DFT results

## 1:2 ordered perovskite barium magnesium niobate
r2SCAN+rVV10 results
cohesive energy per atom: 6.47 eV per atom

## cubic thallium manganese chloride
DFT (r2SCAN) results
spin moment of manganese: 4.37 μB
experimental value: TlMnCl3 (phase not stated): ordered moment 4.7 μB (for Mn, 77 K)

## filled skutterudite Fe4CaSb12
vdW-DF3-opt2 results
a-axis lattice constant: 9.148 angstrom
experimental value: a = 9.159 Å (polycrystal, powder X-ray diffraction)

## mullite-type Mn2BiO5
DFT (r2SCAN) results
bulk modulus B_0: 149 GPa
experimental value: bulk modulus 138 GPa (synchrotron powder XRD in diamond anvil cell)

## melilite-type dicalcium magnesium disilicate
AM05 results
c33: 143 GPa
c44: 19.3 GPa
c66: 59.1 GPa
experimental value: C33 151 GPa (295 K, piezoelectric resonance), C44 30 GPa (295 K, piezoelectric resonance), C66 54 GPa (295 K, piezoelectric resonance)

## orthorhombic platinum silicide
DFT (LDA) results
formation energy: -0.74 eV per atom
experimental value: formation enthalpy -120 kJ/mol (298.15 K)

## β-LiAl (Fd-3m)
hybrid DFT (HSE06) results
a-axis lattice constant: 6.332 angstrom
experimental value: a = 6.37 Å (NaTl type, 300 K)

## gamma′-trinickel aluminide (Pm-3m, no. 221)
HSEsol results
mean atomic volume: 10.8 Å3/atom

## ZnMn2O4 (I41/amd)
DFT-PBE results
ω_max(Γ) with LO-TO splitting: 663 cm⁻¹

## sodium barium copper sulfide NaBa2Cu3S5 (C2/m, no. 12)
vdW-DF-cx results
a-axis lattice constant: 16.343 angstrom
unit-cell parameter b: 5.497 angstrom
lattice constant c: 10.261 angstrom
unit cell parameter beta: 98.49 deg

## klockmannite copper(II) selenide
MACE-MPA-0 (a learned potential that was trained on PBE), at its own relaxed structure and not DFT's results
mean atomic volume: 20.6 Å3/atom
experimental value: volume 19.31 Å³/atom (diffraction)

## ferrous sulfate (FeSO4) (Pnma, no. 62)
DFT (r2SCAN) results
spin moment of iron: 3.38 μB
experimental value: FeSO4 (orthorhombic, Cmcm): ordered moment 4.1 μB (for Fe, 4.2 K)